DFT results

| Formula | Symmetry | System | observed | Functional | Remark | Computed bandgap [eV] |
|---|---|---|---|---|---|---|
| monoclinic Nb3TaTiC4 | No. 8 | - | - | OFR2 | - | 0.00 |
| Be2Re | P63/mmc | (10-10) surface, 3.8 Å film | - | TASK | - | 0.00 |
| trigonal Zn2MgSrGe2(11-20) | No. 164 | thickness t = 8.6 Å | - | GAM | - | 0.00 |
| InAlTe3 | P21/c | (010) surface, 4.1 Å film | - | HSE12+SOC | - | 2.60 |
| monoclinic Zn7Mg2Sr3(100) | No. 12 | thickness t = 14.0 Å | - | HSEsol | - | 0.00 |
| orthorhombic GeO | No. 44 | ultrathin sheet, layer count 2 | - | GLLB-SC | - | 4.25 |
| triclinic Co3MoSi2Ge2 | No. 1 | - | - | LAK | - | 0.00 |
| AlRhRuNb | - | (110)-oriented slab, ca. 8 Å thick, outermost aluminum exchanged for copper | - | HSEsol | - | 0.00 |
| cubic RhMgSb | No. 216 | - | - | r2SCAN+SOC | - | 0.00 |
| monoclinic Pb2MgI6 | No. 12 | - | - | r2SCAN+D3(BJ) | - | 2.86 |
| tetragonal RuGeSi(001) | No. 129 | thickness t = 10.7 Å | - | HSE06 | - | 0.00 |
| trigonal Sn3Sb2Se6(10-10) | No. 162 | thickness t = 12.1 Å | - | LDA | doubtful: the cell's symmetry or starting geometry may have kept it from a lower structure | 0.00 |
| orthorhombic Cu2SiSe3 | No. 36 | - | - | HISS | - | 2.26 |
| Zn3CdGe4N8 | P1 | - | - | HSE06 | - | 3.02 |
| tetragonal CuAg9 | No. 83 | - | - | v2-sregTM | - | 0.00 |
| rhombohedral Ru(11-20) | No. 166 | thickness t = 5.4 Å | bulk Ru (P63/mmc): band gap 0 eV (a metal, no gap) | HSE06 | - | 0.00 |
| tetragonal AlNiScN | No. 129 | - | - | HSE06 | - | 0.00 |
| Zr2NbSe6 | C2/m | - | - | LDA | - | 0.00 |
| LuAg4 | I4/m | (101) surface, 10.5 Å film | - | vdW-DF | - | 0.00 |
| tetragonal IrMg2Si2(100) | No. 127 | thickness t = 6.2 Å | - | PBEsol | - | 0.00 |
| B2 RuHf(110) | - | thickness t = 13.6 Å | - | r2SCAN | - | 0.00 |
| orthorhombic PdRh5Y6 | No. 65 | - | - | r2SCAN+D3(BJ) | - | 0.00 |
| Ge2Si3 | C2/c | (110) surface, 4.7 Å film, hydrogen-capped | - | HSEsol | - | 3.23 |
| orthorhombic Sr3As2 | No. 71 | - | - | HISS | - | 0.86 |
| monoclinic Sn4MnTe2Se3 | No. 8 | - | - | PBEsol | - | 0.00 |
| monoclinic Ga3Y5Ge | No. 8 | - | - | optB88-vdW | - | 0.00 |
| monoclinic Mo6WNb2(001) | No. 12 | thickness t = 9.8 Å | - | PBEsol | - | 0.00 |
| rhombohedral YLaPS(11-20) | No. 160 | thickness t = 4.0 Å | - | HSE06 | - | 0.00 |
| Sn3Ge5C2 | Imm2 | - | - | HSE06 | - | 0.00 |
| AlNiCoRu | - | (100)-oriented slab, ca. 7 Å thick, outermost aluminum exchanged for iridium | - | HSE12s | - | 0.00 |
| tetragonal Ag5ZrSc4(110) | No. 123 | thickness t = 9.5 Å | - | HSE06 | - | 0.00 |
| trigonal Cs3F2Cl(10-10) | No. 164 | thickness t = 11.4 Å | - | HSE06 | - | 5.35 |